Calculated properties

1. La2MgY (space group P4mm), under biaxial strain of +0.8% in the (001) plane: WC D(E) averaged from about 0.2 eV below to about 0.2 eV above E_F 1.350 states/eV per atom, mean carrier speed at the Fermi energy 2.724 10⁵ m/s
2. O4ScY (space group Cm): r²SCAN0 theoretical bandgap energy 6.56 eV
3. Ni2Bi (space group Fd-3m): DFT (PBEsol) (remark: without LO-TO splitting) highest phonon wavenumber at q = 0 (without LO–TO splitting) 264 1/cm
4. AlB2Ga2Sb5 (space group R3m): PET-OMAD-S (machine-learned potential) shear modulus (VRH average) 32.19 GPa, isotropic Young's modulus in the Voigt–Reuss–Hill (VRH) scheme 82.48 GPa, elastic stiffness coefficient c11 105.7 GPa, elastic stiffness coefficient c12 38.29 GPa, elastic stiffness coefficient c13 36.27 GPa, elastic stiffness coefficient c33 135.0 GPa
5. Co2Sn3Si (space group Pn-3m): DFT (LDA) ΔE_f -0.15 eV per atom
6. Fe6In5Pb (space group Immm): PET-OMat-S (machine-learned potential) ΔE_f 0.14 eV per atom
7. Co2TiAl (space group P4/mmm): PBEsol+SOC D(E) averaged from about 0.2 eV below to about 0.2 eV above E_F 0.641 states/eV per atom, maximum site-projected spin moment 0.426 Bohr magnetons, largest orbital moment magnitude on any atom 0.013 Bohr magnetons; vs experiment: Co2TiAl (Fm-3m): ordered moment 0.35 μB (for Co)
8. ZrPdAg2 (space group I4/mmm): DFT (r2SCAN) ρ(300 K) 52.0 μΩ cm